First-principles data

## tetragonal Y$_4$Al$_2$O [#139]
r²SCAN+rVV10 results
shear elastic modulus: 41 GPa
elastic modulus (E): 104 GPa

## TaNi7P2 [I4/mmm], (103) surface, no spin
DFT (r2SCAN) results
workfunction: 4.50 eV

## tetragonal KN$_3$
DFT (r2SCAN) results
bulk modulus B: 24 GPa
measured: bulk modulus 18.6 GPa

## monoclinic TlHgSe [#14], (11-1) surface
DFT (r2SCAN) results
γ$_{surf}$: 0.15 J/m2

## cubic ordered Mg$_{0.125}$Cd$_{0.875}$O [#225]
hybrid DFT (HSE06) results
mean atomic volume: 12.6 Å^3/atom

## Sr2RhHfO6 [P21/c, No. 14]
DFT (r2SCAN) results
total magnetic moment per atom: 0.10 Bohr magnetons per atom

## cubic TiCoBi [#216]
r²SCAN+rVV10 results
heat of formation: -0.28 eV per atom

## InVO$_4$-III
DFT (r2SCAN) results
electron polaron level below the CBM: 1.41 eV
electron self-trapping energy: 0.50 eV

## InAlO3 [C2/m]
hybrid DFT (HSE06) results
total (electronic + ionic) dielectric constant: 8.6

## cubic Cu$_3$AlS$_4$ [#215], (210) surface
DFT (r2SCAN) results
γ$_{surf}$: 0.69 J/m2

## tetragonal Pb$_8$Te [#139]
r²SCAN+rVV10 results
elongation of the equilibrium morphology: 1.05
flatness of the equilibrium crystal shape: 1
⟨γ⟩_Wulff: 0.44 J/m2
formation energy at a particle size of 5 nm: 0.091 eV per atom
sphericity of the Wulff shape: 0.98

## cubic FeCo$_{10}$B$_3$ [#225], pH: 0
a Pourbaix diagram (r²SCAN, with tabulated energies of ions and oxides) results
Pourbaix decomposition energy at pH 0 and 0.3 V: 1.98 eV per atom
mole fraction of constituent elements other than O and H leached or evolved as gas at 0.3 V, pH 0: 100 %
volume of O-bearing solid corrosion products normalized to the volume of material consumed (pH 0, 0.3 V): 0.0

## Pt4Cu3Sn [I4/mmm]
DFT (r2SCAN) results
total magnetic moment per atom: 0.00 Bohr magnetons per atom

## orthorhombic La$_2$Sb$_3$O$_9$H$_3$ [#62]
DFT (r2SCAN) results
heat of formation: -1.73 eV per atom

## tetragonal MnCo$_8$ [#139], (110) surface
DFT (r2SCAN) results
γ$_{surf}$: 2.33 J/m2

## orthorhombic CNSOF$_5$ [#62], (211) surface
r²SCAN+rVV10 results
γ$_{surf}$: 0.12 J/m2